Cs₄Mg₇In₂Sn₂Sb₁₂ (P23, #195); r2SCAN+rVV10; atomic volume: 34.6 Å^3/atom
Zn2Ti3O8 (C2/m); r2SCANh; atomic volume: 11.0 Å^3/atom
TlMg₂SbO₆ (P1̄, #2); r2SCAN+rVV10; atomic volume: 12.2 Å^3/atom
CsZnP (Cmce); r2SCAN+rVV10; atomic volume: 29.5 Å^3/atom
Cu4Sn (R-3m); r2SCAN+rVV10; atomic volume: 13.3 Å^3/atom
Hf₇TiO₁₆ (P4̄m2, #115); r2SCAN; atomic volume: 10.9 Å^3/atom
Li₃Hf₂Zr₂Ni₄In₃Pb (Cm, #8); HSE06; atomic volume: 16.4 Å^3/atom
Ti₄Ta₅O (Immm, #71); r2SCAN; atomic volume: 16.2 Å^3/atom
FeCrO₃ (R3c, #161); r2SCAN+U; atomic volume: 9.9 Å^3/atom
AgAuSe (Cmme, #67); r2SCAN+D4; atomic volume: 22.4 Å^3/atom
MgZrH₄ (R3m, #160); r2SCAN; atomic volume: 8.9 Å^3/atom
PdGeS (P2₁3, #198); r2SCAN+rVV10; atomic volume: 17.1 Å^3/atom
Fe₅RhO₉ (P3c1, #158); r2SCAN; atomic volume: 10.1 Å^3/atom
KTlBaZn₂Si₂Te₈ (P222, #16); HSE06; atomic volume: 33.4 Å^3/atom
Hg₂MoO₄ (mercurous molybdate) (P2/c, #13); r2SCAN+rVV10; atomic volume: 16.2 Å^3/atom
CsFeAlH₆ (C2/m, #12); r2SCAN+rVV10; atomic volume: 13.9 Å^3/atom
LuIrSe2S (Pnma); HSE06+D3; atomic volume: 18.6 Å^3/atom
NaYCu₂O₄ (I4/mmm, #139); r2SCAN+U; atomic volume: 11.1 Å^3/atom
ScNb₃O₆ (P6₃/mcm, #193); HSE06; atomic volume: 11.7 Å^3/atom
Mn2Co4InSn (R-3m); r2SCAN; atomic volume: 13.2 Å^3/atom
KNaNi₂O₄ (P2₁/c, #14); r2SCAN+U; atomic volume: 10.7 Å^3/atom
RbKNaAlH₂F₄ (P4₂/mmc, #131); r2SCAN; atomic volume: 13.7 Å^3/atom
KSnBi (R3m, #160); r2SCAN; atomic volume: 38.9 Å^3/atom
cubic Laves phase LaOs₂; r2SCAN; atomic volume: 19.2 Å^3/atom; vs experimental value: volume 19.29 Å³/atom (diffraction)